Simulation summary

[r2SCAN] Ba3 Cd2 Mg3 Pd3 Zn1 [Cm]: volumetric mass density = 5.444 g cm⁻³, avg. NN distance r_NN = 2.852 Å, cell length a = 8.207 Å, unit-cell parameter b = 14.22 Å, unit-cell edge length c = 6.335 Å, angle β between the conventional lattice vectors a and c = 115.5 deg
[r2SCAN] Al1 Zn8 [I4/mmm]: volumetric mass density = 6.968 g cm⁻³, avg. NN distance r_NN = 2.727 Å, cell length a = 8.232 Å, unit-cell edge length c = 3.869 Å, ⟨d_NN⟩ (Zn site, 12-fold coordination) = 2.740 Å
[PBEsol] Ga5 Nb2 Zn1 [Cmmm]: volumetric mass density = 8.109 g cm⁻³, avg. NN distance r_NN = 2.653 Å, cell length a = 5.325 Å, unit-cell parameter b = 8.657 Å, unit-cell edge length c = 5.329 Å, ⟨d_NN⟩ (Nb site, 12-fold coordination) = 2.800 Å
[r2SCAN] Ge1 Mg2 P4 Si1 [I-4]: volumetric mass density = 2.644 g cm⁻³, avg. NN distance r_NN = 2.335 Å, cell length a = 5.744 Å, unit-cell edge length c = 10.40 Å, ⟨d_NN⟩ (P site, 4-fold coordination) = 2.418 Å
[r2SCAN] antiperovskite Mn3InN [Pm-3m]: volumetric mass density = 7.181 g cm⁻³, avg. NN distance r_NN = 2.209 Å, cell length a = 4.080 Å, ⟨d_NN⟩ (In site, 12-fold coordination) = 2.885 Å [experiment: a = 4.029 Å (295 K)]
[r2SCAN] V2CGa [R-3m]: volumetric mass density = 6.403 g cm⁻³, avg. NN distance r_NN = 2.185 Å, cell length a = 2.919 Å, unit-cell edge length c = 19.36 Å, ⟨d_NN⟩ (Ga site, 12-fold coordination) = 2.821 Å [experiment: V2CGa (P63/mmc): density = 6.39 g/cm³ (theoretical density from lattice parameters)]
[PBEsol] Co3 Ga3 Mn3 Nb1 Ta2 [Imm2]: volumetric mass density = 11.00 g cm⁻³, avg. NN distance r_NN = 2.539 Å, cell length a = 4.152 Å, unit-cell parameter b = 12.46 Å, unit-cell edge length c = 5.872 Å, mean separation ⟨d⟩ between tantalum and its 8 closest neighbors = 2.542 Å
[r2SCAN] Ag1 Al2 Li1 [P4/mmm]: volumetric mass density = 4.483 g cm⁻³, avg. NN distance r_NN = 2.714 Å, cell length a = 3.251 Å, unit-cell edge length c = 5.914 Å, ⟨d_NN⟩ (Li site, 8-fold coordination) = 2.695 Å